Simulation summary

r2SCAN gives ScRh3B2 in P6/mmm, #191 a volume of 13 Å^3/atom. r2SCAN predicts that LiZn2BO4 in Pmn2_1, #31 has a volume of 9 Å^3/atom. r2SCAN predicts that Pt2CuB in Cmcm has a volume of 12 Å^3/atom. r2SCAN gives Li2CuTaO4 in P21/c a volume of 10 Å^3/atom. r2SCAN+rVV10 gives gamma-GaSe in R3m a volume of 25 Å^3/atom. Experimentally, GaSe (P63/mmc) has a volume of 24.24 Å³/atom (diffraction). r2SCAN predicts that Li2ZnO2 in P-3m1 has a volume of 9 Å^3/atom. r2SCAN gives Sc3AgBe3Si2 in P-62m, #189 a volume of 15 Å^3/atom. r2SCAN gives Ag4(PO4)I in P2_1/m, #11 a volume of 17 Å^3/atom. r2SCAN predicts that K4OBr2 in I4/mmm, #139 has a volume of 31 Å^3/atom. In the lab, it shows a volume of 31.25 Å³/atom (diffraction). r2SCAN gives CaNb2S4 in Pbcm, #57 a volume of 20 Å^3/atom. HSE06+D3 predicts that SbF3 in Cmcm, #63 has a volume of 15 Å^3/atom. Measurements on SbF3 (Ama2) find a volume of 16.76 Å³/atom (diffraction). PBEsol predicts that pyrite FeS2 in Pa-3, #205 has a volume of 13 Å^3/atom. Experiment gives FeS2 (Pa-3) a volume of 13.24 Å³/atom (diffraction).